Computed values

[PET-OMAD-S (machine-learned potential)] Y3Si2I in P-3m1: volume per atom = 26.3 Å^3/atom
[r2SCAN] CoSi in P6_3/mmc, NiAs-type starting geometry: volume per atom = 12.1 Å^3/atom
[LDA] Pb3P2As4Cl4 in P3m1, at 2 GPa: volume per atom = 22.9 Å^3/atom
[MACE-MPA-0 (machine-learned potential)] Au in Im-3m: volume per atom = 18.2 Å^3/atom [measured: Au (Fm-3m): volume = 16.96 Å³/atom (diffraction)]
[PBEsol] CoRh in Cmcm (remark: not the ground state): volume per atom = 12.2 Å^3/atom
[PET-OMat-S (machine-learned potential)] zinc-blende GaSb in F-43m, +0.8% uniaxial strain along [001]: volume per atom = 30.1 Å^3/atom
[PBE+U] Mn4NiO5 in Amm2: volume per atom = 12.9 Å^3/atom
[rev-vdW-DF2] SnGeSeTe in Pmn2_1: volume per atom = 28.0 Å^3/atom
[PET-OMat-S (machine-learned potential)] La2PbSnS6 in P21/c, -2.4% uniaxial strain along [100]: volume per atom = 25.6 Å^3/atom
[PBE+U] Ir3CoO6 in Cmmm: volume per atom = 11.5 Å^3/atom
[PBEsol] θ-TaN in P-6m2: volume per atom = 10.7 Å^3/atom [measured: volume = 10.78 Å³/atom (diffraction)]
[MACE-MPA-0 (machine-learned potential)] Sr2HfRuO6 in I4/m: volume per atom = 13.3 Å^3/atom
[PET-MAD-S 1.6 (machine-learned potential)] Ta2MoGa in Fm-3m: volume per atom = 16.3 Å^3/atom
[PBEsol] karelianite (V2O3): volume per atom = 9.4 Å^3/atom [measured: volume = 9.86 Å³/atom (diffraction)]
[LDA] beta-MoSi2, +2.4% [1-100] uniaxial strain: volume per atom = 13.2 Å^3/atom [measured: unstrained MoSi2 (I4/mmm): volume = 13.42 Å³/atom (diffraction)]
[PBE+U] SrCr3Mn4O12 in Im-3: volume per atom = 10.7 Å^3/atom
[PBEsol] CdSn2O3 in P2_1/m: volume per atom = 17.5 Å^3/atom
[r2SCAN] HfTaN in Pm, ordered Pm structure with 42% unlike-atom pairs: volume per atom = 14.1 Å^3/atom
[PBE] Mg2GeO4 in P-3m1, +0.5% biaxial strain in the (0001) plane: volume per atom = 11.5 Å^3/atom [measured: unstrained Mg2GeO4 (Fd-3m): volume = 10.01 Å³/atom (diffraction)]
[r2SCAN] Zr2Si3C2Ge3 in R3m: volume per atom = 17.9 Å^3/atom
[optB86b-vdW] TaNbC in P-3m1, -0.75% biaxial strain in the (11-20) plane: volume per atom = 13.8 Å^3/atom
[PBEsol] BaPd2CSe in P4mm: volume per atom = 18.9 Å^3/atom
[PBEsol] Heusler Ru2FeSn: volume per atom = 14.5 Å^3/atom [measured: volume = 14.91 Å³/atom (diffraction)]
[PBE] Ta4Nb4As3P5 in Pm: volume per atom = 16.6 Å^3/atom